DFT results

CuPTe2 [R-3m]
functional: DFT (PBEsol)
heat of formation: 0.1 eV atom⁻¹

HgZnS2 [P3m1], -1.5% uniaxial strain along [11-20]
functional: Stillinger-Weber (force field)
remark: without LO-TO splitting
highest phonon wavenumber at q = 0 (without LO–TO splitting): 452 cm⁻¹

ZrSiGe2 [P3m1]
functional: DFT (PBEsol)
volume per atom: 25 Å^3/atom

hexagonal ZrC (zirconium carbide) [No. 194], at 5 GPa
functional: PET-OMat-S (machine-learned potential)
lowest ω_opt(Γ) (< 0 if imaginary): 207.2 cm⁻¹

monoclinic ordered Ge0.25Si0.75O2 [No. 5], -0.8% biaxial strain in the (001) plane
functional: PBE+D3(BJ)
m_e*: 0.57 m_e

monoclinic ordered Ge0.375Si0.625 [No. 6], -2.4% uniaxial strain along [100]
functional: DFT (PBE)
E_strain: 5.712 meV per atom
applied uniaxial stress (σ > 0 for tension): -3.439 GPa

tetragonal HfNb4N5 [No. 139], +1.5% uniaxial strain along [001]
functional: MACE-MPA-0 (machine-learned potential)
volume per atom: 11 Å^3/atom

hexagonal Zr12MnCoTe4 [No. 189]
functional: SevenNet-0 (machine-learned potential)
remark: without LO-TO splitting
highest phonon wavenumber at q = 0 (without LO–TO splitting): 210 cm⁻¹

tetragonal ordered TlTa0.5Nb0.5O3 [No. 123], +3% uniaxial strain along [110]
functional: DFT (PBEsol)
E_strain: 8.614 meV per atom
applied uniaxial stress (σ > 0 for tension): 7.198 GPa

SnSi2O6 [C2]
functional: rigid-ion Morse (force field)
volume per atom: 15 Å^3/atom

cubic Mg3PCl3 [No. 221]
functional: PET-OMat-S (machine-learned potential)
heat of formation: -1.5 eV atom⁻¹

cubic PtMn3 [No. 221]
functional: DFT (PBE)
remark: not the ground state
volume per atom: 12 Å^3/atom
experiment: volume = 14.08 Å³/atom (diffraction)

C, sheet, -1.5% biaxial strain in its plane
functional: LCBOP (force field)
E_strain: 15.81 meV per atom
mean in-plane 2D stress (positive = tensile): -6.749 N/m

monoclinic Sr2ScTaO6 [No. 12]
functional: DFT (PBE)
elastic-constant Debye temperature T_D: 493.8 K

rhombohedral BiAlO3 [R3c], at 2.5 GPa
functional: DFT (PBEsol)
volume per atom: 11 Å^3/atom

Ni3Sn2Sb2 [Cm], -1.6% biaxial strain in the (001) plane
functional: DFT (PBEsol)
density of states within about 0.2 eV of the Fermi energy: 0.399 states/eV per atom
E_strain: 5.436 meV per atom
average in-plane stress (tensile positive): -3.007 GPa